Computed values

Ga2Se2Te (space group I4_1md, No. 109) was studied in PET-OMat-S (machine-learned potential), where its V/N equals 30.3 Å3/atom. Measurements on Ga2Se2Te (I41md) find a volume of 28.26 Å³/atom (diffraction).

Within B3PW91, As4Mg5Sr (space group P-3m1, No. 164) is found to have a calculated bandgap energy of 2.10 eV.

Within mBJ, K2Li2SeTe (space group P4mm, No. 99) is found to have a hole eff. mass (directional harmonic avg.) of 1.222 m_e.

OS5Ti3 (space group P31m, No. 157) was studied in HSE06+D3(BJ), where its E_form equals -1.80 eV atom⁻¹.

Within PET-OMat-S (machine-learned potential), BaIn5 (space group P6/mmm, No. 191) (remark: without LO-TO splitting) is found to have a highest optical phonon frequency at Γ of 119 cm-1.

BaBr4I4Sr3 (space group Pm, No. 6) was studied in rev-vdW-DF2 (remark: doubtful: it includes the strain energy of another functional's geometry), where its E_mix (ref. BaIBr and SrIBr, both Pnma) equals 3.537 meV per atom.

Within EAM (force field), Ni3Ti4W (space group P4/mmm, No. 123) (remark: doubtful: it relaxed to a cell whose proportions differ from the given one's by over 8%) is found to have a lowest ω_opt(Γ) (< 0 if imaginary) of 82.15 cm-1.

AsC2GaMo4 (space group P-6m2, No. 187) was studied in PET-OMAD-S (machine-learned potential), where its E_form equals -0.16 eV atom⁻¹.

Be3ZnTe4 (space group P-43m) was studied in GFN1-xTB (tight binding), where its V/N equals 23.1 Å3/atom.

Within DFT-PBEsol, ordered Mg0.5Cd0.5O (space group R3m, No. 160) (remark: doubtful) is found to have a direction-averaged optical dielectric constant of 4.782 and an orientationally averaged refractive index in the long-wavelength limit of 2.187.

Within DFT-PBEsol, Hf4AuSnN2 (space group P-6m2) is found to have a V/N of 15.9 Å3/atom.

Within DD-r2SCANH, orthorhombic hydrogen chloride (at 1 GPa) is found to have a calculated minimum vertical band gap of 9.726 eV.

Within BEEF-vdW, ordered Ga0.25Al0.75N (space group R3m, No. 160) (-1% biaxial strain in the (0001) plane) is found to have a V/N of 10.8 Å3/atom.

Within DFT-r2SCAN, CaCu4Ni (space group P-6m2, No. 187) is found to have a V/N of 14.3 Å3/atom.

Within DFT-r2SCAN, α-quartz germanium dioxide (space group P3_121, No. 152) (+2.25% shear strain between [1-100] and [11-20]) is found to have a strain energy of 0.416 meV per atom and a shearing stress of 0.436 GPa.

Within DFT-r2SCAN, CuGa2Zr (space group P4/nmm, No. 129) is found to have a mean density of states in a window of roughly ±0.2 eV centred on EF of 0.321 states/eV per atom.

As4Ta3Y4Zr (space group C2/m, No. 12) was studied in DFT-r2SCAN, where its E_form equals -0.99 eV atom⁻¹.

CaZrIr2 (space group P4/mmm) was studied in SevenNet-l3i5 (machine-learned potential), where its lowest ω_opt(Γ) (< 0 if imaginary) equals 75.29 cm-1.

HLiPr2S3 (space group Immm, No. 71) was studied in MACE-MPA-0 (machine-learned potential), where its VRH shear modulus G equals 42.69 GPa, its Young's modulus (Voigt–Reuss–Hill average) equals 108.1 GPa, its ν (Hill average) equals 0.267, its speed of sound (longitudinal, polycrystalline) equals 5.291 km/s, its transverse wave speed cT in a polycrystalline solid equals 2.985 km/s and its Debye temperature (elastic) equals 369.8 K.

Within DFT-HSE06, Al2As4Ga5Sb3 (space group R3m, No. 160) (-1% biaxial strain in the (10-10) plane) is found to have a calculated minimum vertical band gap of 0.285 eV, a strain energy of 2.292 meV per atom and an average in-plane stress (σxx + σyy)/2 (tensile > 0) of -1.437 GPa.

BaGeS2 (space group Pm, No. 6) was studied in DFT-r2SCAN, where its ⟨d⟩ from the Ge site to its 3 NNs equals 2.438 Å.

Within SevenNet-l3i5 (machine-learned potential), Cu3AuInSn (space group P3m1) is found to have a V/N of 16.6 Å3/atom.

Au7Mn (space group I4/mmm, No. 139) (on the lattice of MnPt7) was studied in DFT-PBEsol, where its mean nearest-neighbor separation equals 2.755 Å and its ⟨d⟩ from the Au site to its 12 NNs equals 2.758 Å.

Within DFT-HSE06, Co3Ge2Sn (space group P6/mmm, No. 191) is found to have an E_form of 0.03 eV atom⁻¹.

Within DFT (LDA), infinite-layer CaCuO2 (+3% biaxial strain in the (100) plane) (remark: without LO-TO splitting) is found to have a highest optical phonon frequency at Γ of 682 cm-1. In experiments on CaCuO2 (infinite-layer, P4/mmm), the highest zone-centre phonon is 573 cm⁻¹ (film, 300 K, infrared reflectivity).

Ag4Au4SSe3 (space group Cm, No. 8) was studied in PET-OMat-S+D3(BJ) (machine-learned potential) (remark: doubtful: it relaxed to a cell whose proportions differ from the given one's by over 8%), where its ω_max(Γ) of the simulation cell equals 297.2 cm-1 and its E_mix (ref. AgAuS and AgAuSe, both P21/m) equals 4.393 meV per atom.

Ca3GeIn2 (space group Cmmm, No. 65) was studied in BEEF-vdW (remark: doubtful), where its mean density of states in a window of roughly ±0.2 eV centred on EF equals 0.310 states/eV per atom.

NPt6Zn2 (space group Fm-3m, No. 225) was studied in rev-vdW-DF2, where its E_form equals 0.04 eV atom⁻¹.

Mg4O5Ta (space group I4/m, No. 87) was studied in DFT-PBEsol, where its mean density of states in a window of roughly ±0.2 eV centred on EF equals 0.509 states/eV per atom.

MgPd2Pt (space group P4/mmm, No. 123) (-2% biaxial strain in the (001) plane) was studied in DFT-r2SCAN, where its strain component in the direction normal to (001) equals 2.828 %.

Ga2BN2P (space group Imm2) (+2% uniaxial strain along [001], other dimensions held) was studied in AM05, where its calculated minimum vertical band gap equals 1.254 eV.

NbSnY (space group P4/nmm, No. 129) was studied in PET-MAD-S 1.6 (machine-learned potential) (remark: doubtful: the cell is unstable against strain in DFT), where its elastic stiffness coefficient c44 equals 43.55 GPa and its ν (Hill average) equals 0.364.